Formula & Symmetry & System & experiment & Functional & Remark & Result \\
\hline
triclinic CdMgSe₂ & P1, #1 & - & - & r2SCAN & - & crystallographic density Dx 4.564 g/cm³; mean nearest-neighbour distance 2.591 Å; lattice parameter a 4.097 Å; length of lattice vector b 6.614 Å; lattice parameter c 8.144 Å; mean bond length at the Se site for 4-fold coordination 2.629 Å \\
CsCl-type CoSi & Pm-3m & -2.25% biaxial strain in the (001) plane & - & MVS & - & magnetic moment per atom 0.34 μB per atom \\
orthorhombic Mn₆V₃NbTa₂ & Cmmm, #65 & under biaxial strain of +3% in the (010) plane & - & PET-OMat-S (machine-learned potential) & - & min. optical phonon freq. at Γ (imag. as negative) 103.7 1/cm \\
tetragonal CdCaSi & P4/nmm, #129 & at the lattice parameters of CaMgSi & - & AM05 & - & calculated E_gap 0.00 eV \\
tetragonal Al₂Se₅ & I4/m, #87 & under biaxial strain of -0.5% in the (001) plane & - & r2SCAN & - & static dielectric constant κ 22.5 \\
rhombohedral HfSe₂ & R3̄m, #166 & under biaxial strain of +1.5% in the (0001) plane & unstrained HfSe2 (1T, P-3m1): smallest direct gap = 2.02 eV (reflectivity) & HSE06+D3 & - & calculated direct gap Eg,dir 2.273 eV; energy relative to the unstrained structure 4.708 meV atom⁻¹; average of the two in-plane principal stresses (tension taken as positive) 1.955 GPa \\
rhombohedral ZrHfGe₂ & R3̄m, #166 & at the lattice parameters of HfTiGe₂ & - & WC & - & calculated E_gap 0.00 eV \\
tetragonal ZnBeSe₂ & I4̄2d, #122 & - & - & r2SCAN+D4 & - & average high-frequency dielectric constant 6.002; directionally averaged long-wavelength refractive index 2.450; linear birefringence (e-ray index minus o-ray index) -0.032 \\
AsF4 & P1 & at 3 GPa & - & LDA & - & calculated direct gap Eg,dir 4.399 eV \\
monoclinic Li₂GeI₄ & C2/m, #12 & at the lattice parameters of Li₂SnI₄ & - & r2SCAN & - & min. optical phonon freq. at Γ (imag. as negative) -69.53 1/cm; average high-frequency dielectric constant 4.460; directionally averaged long-wavelength refractive index 2.112 \\
cubic AlPdSb & F4̄3m, #216 & at the lattice parameters of NiAlSb & - & optPBE-vdW & - & DOS near EF (about ±0.2 eV) 0.255 states/eV per atom; avg. Fermi velocity vF 8.294 10⁵ m/s \\
triclinic Pb₂ZnBeSbPAs₂ & P1, #1 & - & - & r2SCAN & - & average volume per atom 25.7 Å3/atom \\
lonsdaleite Ge & - & +3% shear, axes [0001] and [112̄0] & - & PBEsol & - & min. optical phonon freq. at Γ (imag. as negative) 50.10 1/cm \\
rhombohedral Mo₂Si₃C₅ & R3m, #160 & under biaxial strain of -1% in the (0001) plane & - & HISS & - & average volume per atom 10.9 Å3/atom \\
trigonal ZnHg₃S₃Se & P3m1, #156 & - & - & MACE-MPA-0 (machine-learned potential) & - & min. optical phonon freq. at Γ (imag. as negative) 19.64 1/cm \\
palmierite-type Nb₂Ba₃O₈ & - & under biaxial strain of -1.6% in the (0001) plane & - & PBEsol & - & energy relative to the unstrained structure 2.670 meV atom⁻¹; average of the two in-plane principal stresses (tension taken as positive) -1.610 GPa \\
AcZn2PN4 & I-42m & +2.25% biaxial strain in the (100) plane & - & TASK & - & calculated E_gap 2.34 eV \\
rhombohedral CoNiO₂ & R3̄m, #166 & under biaxial strain of +3.6% in the (0001) plane & - & MACE-MPA-0 (machine-learned potential) & without LO-TO splitting & ω_max(Γ) 598 1/cm \\
monoclinic Hf₂IClBr₄ & Pm, #6 & - & - & LDA & - & calculated E_gap 0.00 eV \\
orthorhombic NbAlO₄ & Cmmm, #65 & - & - & HSE06 & - & heat of formation -2.86 eV per atom \\
cubic ZrCa₆Se₈ & Fm3̄m, #225 & under biaxial strain of +2.4% in the (111) plane & - & HISS & - & calculated direct gap Eg,dir 2.858 eV \\
Ti3Co & Immm & +1.5% shear strain between [100] and [001] & - & r2SCAN & - & mean nearest-neighbour distance 2.541 Å; shortest Ti–neighbor distance in the first coordination shell 2.499 Å; maximum first-shell Ti–neighbour separation r_max 3.251 Å \\
monoclinic Al₂CuTa₃ & P2/m, #10 & - & - & r2SCAN & - & electron-phonon coupling constant λ 0.524; mean free path of electrons at 300 K 6.093 nm \\
Lu2YAlO6 & R-3 & - & - & OFR2 & - & calculated direct gap Eg,dir 4.149 eV \\